Calculations on Fe4Si2Tb (Pnnm) with r2SCAN yield an average volume per atom of 14.3 Å^3/atom.

With r2SCAN, we obtain for L12 AgAu3 (Pm-3m) an average volume per atom of 17.4 Å^3/atom.

Calculations on O4RuSr (P2/c) with r2SCAN yield an average volume per atom of 13.7 Å^3/atom.

With r2SCAN+rVV10, we obtain for Ag2In2S5Zn (C222_1) an average volume per atom of 23.2 Å^3/atom.

In the lab, NaO6ScSi2 (C2/c) shows a volume of 11.38 Å³/atom (diffraction). With r2SCAN, we obtain for NaO6ScSi2 (C2/c) an average volume per atom of 11.4 Å^3/atom.

Calculations on TiV2O4 (Fd-3m) with r2SCAN yield an average volume per atom of 10.8 Å^3/atom.

With r2SCAN, we obtain for CaO6Sc4 (C2/m) an average volume per atom of 12.1 Å^3/atom.

With r2SCAN+rVV10, we obtain for ordered SnSe0.75S0.25 (Pm) an average volume per atom of 26.6 Å^3/atom.

Calculations on O3-NaO2Ti with r2SCAN yield an average volume per atom of 10.6 Å^3/atom.

Calculations on Mg3CdS4 (R-3m) with HSEsol yield an average volume per atom of 17.9 Å^3/atom.

Measurements on HfSSi (P4/nmm) find a volume of 16.52 Å³/atom (diffraction). With r2SCAN+rVV10, we obtain for HfSSi (P4/nmm) an average volume per atom of 16.5 Å^3/atom.

Calculations on Sc5Ag2Si8 (Imm2) with r2SCAN yield an average volume per atom of 17.4 Å^3/atom.

Calculations on ordered Cd0.25Zn0.75S (P-43m) with r2SCAN yield an average volume per atom of 20.9 Å^3/atom.

In experiments on Cu2O (Pn-3m), the volume is 12.97 Å³/atom (diffraction). Calculations on Cu2O (Pn-3m) with r2SCAN yield an average volume per atom of 12.8 Å^3/atom.

Calculations on CsO3 (P21/c) with r2SCAN+U yield an average volume per atom of 20.4 Å^3/atom.

In the lab, BaBi2Ta2O9 (I4/mmm) shows a volume of 14.09 Å³/atom (diffraction). With HSEsol, we obtain for BaBi2Ta2O9 (I4/mmm) an average volume per atom of 13.3 Å^3/atom.

Calculations on Ga3Hf2Ni (R-3m) with r2SCAN yield an average volume per atom of 15.7 Å^3/atom.

In the lab, Au2O4Sr (I41/a) shows a volume of 13.88 Å³/atom (diffraction). Calculations on Au2O4Sr (I4_1/a) with r2SCAN+U yield an average volume per atom of 14.0 Å^3/atom.

Calculations on LaO4Y (P2_1/m) with HSE06 yield an average volume per atom of 14.1 Å^3/atom.

Calculations on ordered PrTe0.75Se0.25 (Pm-3m) with r2SCAN+rVV10 yield an average volume per atom of 31.4 Å^3/atom.

With r2SCAN, we obtain for CaPdIn4 (Pmma) an average volume per atom of 23.7 Å^3/atom.

In the lab, Cu11O26V6 (P-1) shows a volume of 11.49 Å³/atom (diffraction). With r2SCAN+U, we obtain for Cu11O26V6 (P-1) an average volume per atom of 11.5 Å^3/atom.

With r2SCAN+rVV10, we obtain for TaV4Sb4 (I4/m) an average volume per atom of 19.5 Å^3/atom.

Calculations on AuGeTe (P3m1) with r2SCAN+rVV10 yield an average volume per atom of 22.4 Å^3/atom.